Simulation summary

compound	symmetry	functional	result	measured
monoclinic Al2AsI	Cm	rVV10	density ρ 3.621 g/cm^3; average nearest-neighbor distance ⟨dNN⟩ 2.571 Å; lattice parameter a 16.41 Å; unit-cell parameter b 4.120 Å; lattice parameter c 10.88 Å; β (conventional cell) 107.0 °	-
orthorhombic PbSnSi4Ge6	C222	GGA-PBEsol	density ρ 5.057 g/cm^3; average nearest-neighbor distance ⟨dNN⟩ 2.463 Å; lattice parameter a 5.743 Å; unit-cell parameter b 17.40 Å; lattice parameter c 5.744 Å; mean separation ⟨d⟩ between tin and its 4 closest neighbors 2.598 Å	-
Na7LiB4O10	P1	GGA-PBE	density ρ 2.421 g/cm^3; average nearest-neighbor distance ⟨dNN⟩ 1.708 Å; lattice parameter a 6.439 Å; unit-cell parameter b 6.524 Å; lattice parameter c 6.710 Å; mean separation ⟨d⟩ between sodium and its 4 closest neighbors 2.380 Å	-
Ag2As2S3Te2Se	Cm	GGA-PBEsol	density ρ 5.685 g/cm^3; average nearest-neighbor distance ⟨dNN⟩ 2.384 Å; lattice parameter a 11.22 Å; unit-cell parameter b 7.439 Å; lattice parameter c 6.303 Å; β (conventional cell) 117.9 °	-
monoclinic ordered Ta0.5Nb0.5Bi	Pc	GGA-PBE	density ρ 12.39 g/cm^3; average nearest-neighbor distance ⟨dNN⟩ 2.880 Å; lattice parameter a 5.434 Å; unit-cell parameter b 5.435 Å; lattice parameter c 6.843 Å; β (conventional cell) 113.4 °	-
orthorhombic lanthanum scandate	Pnma	GGA-PBEsol	density ρ 5.876 g/cm^3; average nearest-neighbor distance ⟨dNN⟩ 2.147 Å; lattice parameter a 5.773 Å; unit-cell parameter b 8.047 Å; lattice parameter c 5.642 Å; mean separation ⟨d⟩ between scandium and its 6 closest neighbors 2.099 Å	density = 5.786 g/cm³ (perovskite, from unit-cell volume), a = 5.794, b = 8.095, c = 5.678 Å (295 K, on the paper's own axes)
monoclinic ordered KTa0.5Nb0.5S3	Pm	GGA-PBEsol	density ρ 3.975 g/cm^3; average nearest-neighbor distance ⟨dNN⟩ 2.500 Å; mean separation ⟨d⟩ between niobium and its 3 closest neighbors 2.278 Å; mean separation ⟨d⟩ between tantalum and its 3 closest neighbors 2.289 Å	-
Cs3SrPb2Cl9	P-3m1	r2SCAN meta-GGA	density ρ 3.689 g/cm^3; average nearest-neighbor distance ⟨dNN⟩ 3.066 Å; lattice parameter a 8.029 Å; lattice parameter c 9.835 Å; mean separation ⟨d⟩ between lead and its 6 closest neighbors 2.842 Å; mean separation ⟨d⟩ between strontium and its 6 closest neighbors 2.833 Å	-
MgCdZnS3	Cmc21	GGA-PBE	density ρ 3.580 g/cm^3; average nearest-neighbor distance ⟨dNN⟩ 2.429 Å; lattice parameter a 4.019 Å; unit-cell parameter b 21.08 Å; lattice parameter c 6.532 Å; mean separation ⟨d⟩ between sulfur and its 4 closest neighbors 2.468 Å	-
monoclinic ordered In0.8Al0.2P0.6Sb0.2As0.2	Pm	DFT-LDA	density ρ 4.952 g/cm^3; average nearest-neighbor distance ⟨dNN⟩ 2.531 Å; lattice parameter a 7.251 Å; unit-cell parameter b 4.179 Å; lattice parameter c 17.34 Å; β (conventional cell) 97.99 °	-
trigonal Pb2CdCs3F9	P-3m1	r2SCAN meta-GGA	density ρ 5.801 g/cm^3; average nearest-neighbor distance ⟨dNN⟩ 2.507 Å; lattice parameter a 6.662 Å; lattice parameter c 8.166 Å; mean separation ⟨d⟩ between lead and its 6 closest neighbors 2.417 Å; mean separation ⟨d⟩ between cadmium and its 6 closest neighbors 2.235 Å	-
monoclinic ordered AlAs0.2Sb0.3P0.5	Pm	GGA-PBEsol	density ρ 3.342 g/cm^3; average nearest-neighbor distance ⟨dNN⟩ 2.427 Å; lattice parameter a 6.997 Å; unit-cell parameter b 4.050 Å; lattice parameter c 16.64 Å; β (conventional cell) 98.05 °	-
In3Al3Sb2P2As2	Cm	GGA-PBEsol	density ρ 4.647 g/cm^3; average nearest-neighbor distance ⟨dNN⟩ 2.497 Å; lattice parameter a 15.72 Å; unit-cell parameter b 4.189 Å; lattice parameter c 9.943 Å; β (conventional cell) 105.9 °	-
trigonal NaKTeO3	P3	GGA-PBEsol	density ρ 3.800 g/cm^3; average nearest-neighbor distance ⟨dNN⟩ 2.107 Å; lattice parameter a 6.027 Å; lattice parameter c 6.605 Å; mean separation ⟨d⟩ between potassium and its 6 closest neighbors 2.738 Å; mean separation ⟨d⟩ between sodium and its 6 closest neighbors 2.652 Å	-
monoclinic ordered Ga0.6Al0.4P0.2As0.8	Cm	GGA-PBE	density ρ 4.274 g/cm^3; average nearest-neighbor distance ⟨dNN⟩ 2.445 Å; lattice parameter a 13.35 Å; unit-cell parameter b 4.030 Å; lattice parameter c 9.857 Å; β (conventional cell) 119.5 °	-
monoclinic HfIn6MgO12	C2	GGA-PBE	density ρ 5.847 g/cm^3; average nearest-neighbor distance ⟨dNN⟩ 2.063 Å; lattice parameter a 11.62 Å; unit-cell parameter b 9.409 Å; lattice parameter c 6.016 Å; β (conventional cell) 110.7 °	-